Computed values

## Sc4Si3Ge (No. 8)
rSCAN results
remark: doubtful: it includes the strain energy of another functional's geometry
mixing enthalpy with respect to Cmcm ScSi and Cmcm ScGe: 5.791 meV/atom

## Sc2YAl2N5 (R3m), +3% biaxial strain in the (0001) plane
SOGGA results
remark: doubtful: the gap is so narrow that the bands may be crossed or inverted
calculated band gap: 0.11 eV

## BaCaSe2 (No. 166)
PET-OMAD-S (machine-learned potential) results
elastic constant C44: 34.47 GPa
ν (Hill average): 0.253
aggregate compressional wave velocity V_P: 4.077 km s⁻¹
S-wave velocity of the polycrystalline material: 2.344 km s⁻¹
Debye temperature (elastic): 249.3 K

## Zn2GaAl (No. 12)
MACE-MPA-0 (machine-learned potential) results
remark: doubtful: it relaxed to a cell whose proportions differ from the given one's by over 8%
lowest q = 0 optical phonon frequency ν_opt (minus sign if imaginary): 56.36 cm⁻¹

## Ga4Al3PAs6 (No. 160), -3% uniaxial strain parallel to [0001]
DFT-PBEsol results
calculated min. direct gap: 0.708 eV

## BaSr3N4Cl2 (No. 1)
DFT-HSE06 results
average volume per atom: 20.9 Å³ per atom

## SrZnW2O8 (No. 82)
DFT-r2SCAN results
remark: without LO-TO splitting
highest Γ-point phonon frequency: 929 cm⁻¹

## Ge9C (No. 160), -1.6% uniaxial strain parallel to [0001]
GFN1-xTB (tight binding) results
D(E) averaged from about 0.2 eV below to about 0.2 eV above E_F: 0.148 states/eV per atom
ΔE vs. the undeformed cell: 2.156 meV/atom
applied uniaxial stress (σ > 0 for tension): -1.841 GPa

## ScAlO3 (P21/m)
DFT-r2SCAN results
a-axis length: 5.166 Å
lattice parameter b: 3.243 Å
lattice constant c: 7.438 Å
mass per unit volume: 3.350 g cm⁻³
average nearest-neighbor distance ⟨d_NN⟩: 1.849 Å
angle between the a and c axes of the conventional cell: 107.4 degrees
measured: ScAlO3 (perovskite, Pnma): density = 4.28 g/cm³

## pyrite-type lead(IV) oxide (No. 205)
DFT-r2SCAN results
average volume per atom: 13.0 Å³ per atom
measured: PbO2 (P42/mnm): volume = 13.87 Å³/atom (diffraction)

## Li4OI2 (No. 139), keeping the Li4OBr2 lattice
DD-r2SCANH results
calculated min. direct gap: 6.793 eV

## Pt2ZnGa2 (No. 164)
optB88-vdW results
D(E) averaged from about 0.2 eV below to about 0.2 eV above E_F: 0.293 states/eV per atom

## muriate of potash (KCl) (No. 194)
DFT-PBEsol results
mass per unit volume: 1.645 g cm⁻³
average nearest-neighbor distance ⟨d_NN⟩: 3.059 Å
a-axis length: 5.299 Å
lattice constant c: 6.187 Å
mean distance d_avg of the 4 nearest atoms from the K site: 3.068 Å
measured: KCl (sylvite, Fm-3m): density = 2 g/cm³

## MgZnO2 (No. 129), -1.5% uniaxial strain parallel to [100]
DFT-r2SCAN results
ΔE vs. the undeformed cell: 1.878 meV/atom
applied uniaxial stress (σ > 0 for tension): -4.149 GPa

## K2AgSb (No. 63)
LAK results
average volume per atom: 35.5 Å³ per atom
measured: K2AgSb (C2221): volume = 33.97 Å³/atom (diffraction)

## CSi9 (Imm2)
DFT-r2SCAN results
mass per unit volume: 2.468 g cm⁻³
average nearest-neighbor distance ⟨d_NN⟩: 2.177 Å
a-axis length: 3.680 Å
lattice parameter b: 18.57 Å
lattice constant c: 5.212 Å
mean distance d_avg of the 4 nearest atoms from the C site: 2.017 Å

## CdZnS2 (P3m1), +2% biaxial strain in the (0001) plane
DFT-HSE06 results
calculated min. direct gap: 2.329 eV

## SnGe5Si2 (No. 38)
GFN1-xTB (tight binding) results
remark: without LO-TO splitting
highest Γ-point phonon frequency: 333 cm⁻¹

## V4NbC4 (No. 87)
WC results
remark: doubtful: it includes the strain energy of another functional's geometry
formation energy: -0.60 eV atom⁻¹

## HfCoNiSi3 (No. 160), ε_biax = -0.5% in the (0001) plane
DFT-PBEsol results
remark: without LO-TO splitting
highest Γ-point phonon frequency: 353 cm⁻¹

## BaScSiF (No. 129), ε_biax = -0.75% in the (100) plane
SCAN+rVV10 results
calculated min. direct gap: 0.835 eV

## CuIn3As2S2 (No. 115), keeping the CuIn3P2S2 lattice
HSE12s results
calculated min. direct gap: 0.995 eV

## SnSiO4 (Pnc2)
DFT-HSE06 results
lowest q = 0 optical phonon frequency ν_opt (minus sign if imaginary): 151.2 cm⁻¹

## AlBiO3 (No. 12), ε_biax = +2% in the (001) plane
SevenNet-0 (machine-learned potential) results
ΔE vs. the undeformed cell: 4.594 meV/atom
half-trace of the in-plane stress tensor (compression negative): 2.978 GPa

## Pd8SiGe3 (No. 107)
PET-OMat-S (machine-learned potential) results
K_0: 148 GPa

## L12 FePt3
SCAN results
remark: not the ground state
calculated band gap: 0.00 eV

## LuScO4 (No. 8), keeping the LuYO4 lattice
DFT-PBEsol results
average nearest-neighbor distance ⟨d_NN⟩: 1.950 Å
mean distance d_avg of the 7 nearest atoms from the Sc site: 2.260 Å

## Sb2Te5 (No. 43)
DFT-PBEsol results
formation energy: 0.06 eV atom⁻¹

## Rb2AuBi (No. 63)
DFT-HSE06 results
remark: doubtful
direction-averaged hole mass m_h (harmonic mean): 1.301 m_e

## Zr2Ir3In2 (R-3m)
SevenNet-l3i5 (machine-learned potential) results
elastic constant C44: 28.26 GPa
ν (Hill average): 0.387
aggregate compressional wave velocity V_P: 4.031 km s⁻¹
S-wave velocity of the polycrystalline material: 1.730 km s⁻¹
Debye temperature (elastic): 215.6 K

## ZrCuSiP (No. 129)
DFT (LDA) results
D(E) averaged from about 0.2 eV below to about 0.2 eV above E_F: 0.165 states/eV per atom

## BaLuCuSe3 (No. 63)
SG4 results
lowest q = 0 optical phonon frequency ν_opt (minus sign if imaginary): 44.52 cm⁻¹